Calculations on the reaction Al(CH3)2Cl* + TiBr4* → Al(CH3)2BrCl* + TiBr3* on Al-terminated Al3Ti(110) with harmonic transition-state theory on RPBE//rev-vdW-DF2 (remark: an adsorbate has partly split; the program warned about an electronic state; only an estimate, as no saddle converged) yield a log10 of the forward rate constant in site⁻¹ s⁻¹ at 200 °C and unit coverages of 8.2, a log10 of the forward rate constant in site⁻¹ s⁻¹ at 300 °C and unit coverages of 9.1 and a log10 of the forward rate constant in site⁻¹ s⁻¹ at 400 °C and unit coverages of 9.8.
With DFT-r2SCAN, we obtain for a Ga atom (bonded to 5 O; to 4 O without the defect; 3.57 Å from the defect) at interstitial H (charge -1; as a hydroxyl; nearest metals Ga at 2.4 Å, Ga at 2.7 Å, In at 2.7 Å, Ga at 2.9 Å and Ga at 3.6 Å) in a-In-Ga-O (cation ratio In:Ga = 1:5) (remark: such values missed their lab check; a learned potential made the glass; metals trap two of the electrons, and in HSE06 such forms are almost never as stable as charge +1; includes a lasting rearrangement of the glass) a ⁷¹Ga QCC (C_Q) of 10.9 MHz and an electric-field-gradient (EFG) asymmetry η of 0.72.
With DFT-r2SCAN, we obtain for an O atom (bonded to 4 In; 3.02 Å from the defect) at interstitial H (charge -1; as a hydroxyl; nearest metals In at 2.4 Å, In at 2.5 Å, In at 2.5 Å, In at 2.6 Å and In at 3.1 Å) in a-In–Ga–Zn–O with cation ratio In:Ga:Zn = 10:1:1 (remark: such values missed their lab check; a learned potential made the glass; it may ionize in a larger cell; metals trap two of the electrons, and in HSE06 such forms are almost never as stable as charge +1; includes a lasting rearrangement of the glass) a ¹⁷O quadrupole coupling C_Q (eQV_zz/h) of -1.69 MHz and an electric-field-gradient (EFG) asymmetry η of 0.64.
When PdCu4 (P42/m) is measured, a = 5.826, c = 7.328 Å (diffraction). With DFT-r2SCAN, we obtain for tetragonal PdCu4 (space group P42/m) a lattice constant a of 5.822 Å and a lattice parameter c of 7.205 Å.
With RPBE, we obtain for a single Sn adatom on bare TiN(100) (unreacted with the surface) (remark: the same calculation in r2SCAN+rVV10 missed its lab check) an energy released on adsorbing a free atom from vacuum (positive if exothermic) of 2.10 eV.
With r²SCAN+rVV10, we obtain for lanthanum and niobium co-doped HfO2, antipolar orthorhombic phase (Pbca), at 3.12% and 3.12% of cation sites, respectively (stress-free, one quasi-random Hf30LaNbO64 cell) (remark: not checked against measurements) a shortest axis of the pseudocubic unit cell of 5.010 Å, an intermediate pseudocubic lattice parameter of 5.064 Å and a longest pseudocubic axis of 5.231 Å.
With transition-state theory on rev-vdW-DF2//r²SCAN+rVV10, we obtain for the reaction Mo(C6H6)2 → Mo(C6H6)* + C6H6 on hydroxylated monoclinic ZrO2(-111), with 4.5 bridging OH per nm² (1.33 nm² cell, gas at 10 Pa) (remark: this method missed its lab check on sticking probabilities; a lower path may exist; from a constrained structure, not a true saddle; with estimated vibrations) an Arrhenius activation energy referenced to the adsorbed state at 250 °C of 2.22 eV and a decadic logarithm of the rate coefficient in s⁻¹ for reaction out of the adsorbed state at 250 °C of -9.1.
Calculations on MoOCl4 adsorbed on Si-terminated tetragonal MoSi2(112) with r²SCAN+rVV10//rev-vdW-DF2 (remark: the same calculation in rev-vdW-DF2 missed its lab check on binding energies; the surface itself rearranges) yield a Gibbs free energy change on adsorption (harmonic) at 200 °C and 10 Pa of -1.93 eV, a Gibbs free energy change on adsorption (harmonic) at 300 °C and 10 Pa of -1.66 eV and a Gibbs free energy change on adsorption (harmonic) at 400 °C and 10 Pa of -1.40 eV.
With ωB97M-V//r²SCAN+rVV10, we obtain for the reaction O-H* + Ru(EtCp)2 → O-Ru(EtCp)* + EtCpH (Ru(EtCp)2 = bis(ethylcyclopentadienyl)ruthenium) at a full inhibitor layer of (dimethylamino)trimethylsilane (bound by SiMe3(NMe2) + H* → SiC3H9* + C2H7N; 2.5 per nm²) on amorphous HfO2 with 6.7 OH/nm² (1.19 nm² cell) (remark: not checked against measurements; one patch of a glass that a learned potential made) a reaction energy between isolated reactants and isolated products of 1.54 eV.
With transition-state theory on rev-vdW-DF2//r²SCAN+rVV10, we obtain for bis(ethylcyclopentadienyl)ruthenium adsorbed on methylated a-SiO2 slab modeling SiOCH, bearing 2.8 Si-CH3 groups and 1.4 OH groups per nm² (1.45 nm² cell) (remark: not checked against measurements; one patch of a glass that a learned potential made; the slab may have a lower form) an Arrhenius activation energy for molecular desorption (250 °C) of 0.66 eV, a log10 of the first-order rate constant for molecular desorption in s⁻¹ at 150 °C of 9.3, a log10 of the first-order rate constant for molecular desorption in s⁻¹ at 250 °C of 10.9, a log10 of the first-order rate constant for molecular desorption in s⁻¹ at 350 °C of 11.9 and a log10 of the first-order rate constant for molecular desorption in s⁻¹ at 450 °C of 12.6.
With r²SCAN on r²SCAN+rVV10 geometries, we obtain for a C atom (in CH3In; bonded to 3 H and In) of reacted InMe3 (split into CH3In (on Ir) and 2 × CH3 (on Ir)) on bare (111)-oriented iridium surface (coverage 0.98 per nm²) (remark: other products may be lower) a C Bader charge (ground state) of -0.38 e.
With ωB97M-V/SMD//B3LYP-D4, we obtain for Si-N bond breaking by H2O (H3PO4-assisted, aqueous, Si3N4 cluster model Si(NH2)3-NHSi(OH)3) (3 further explicit waters, etchant at 1 mol/L, associative path) (remark: this method missed its lab check) a G_rel of the reactant complex (RC) at 25 °C, with the infinitely separated reactants set to zero of -21.8 kJ/mol, a Gibbs free energy of the first transition state (Si-O bond formation) relative to the separated reactants at 25 °C of 5.9 kJ/mol, a free-energy difference at 25 °C (first intermediate, an adduct, minus separated reactants) of -32.7 kJ/mol, a Gibbs energy ΔG of the 2nd intermediate (addition complex) relative to the infinitely separated reactants at 25 °C of -75.6 kJ/mol, a ΔG(TS3, 2 H transfers) vs. separated reactants at 25 °C of -26.3 kJ/mol and a Gibbs free energy of the third intermediate (adduct) relative to the separated reactants at 25 °C of -53.0 kJ/mol.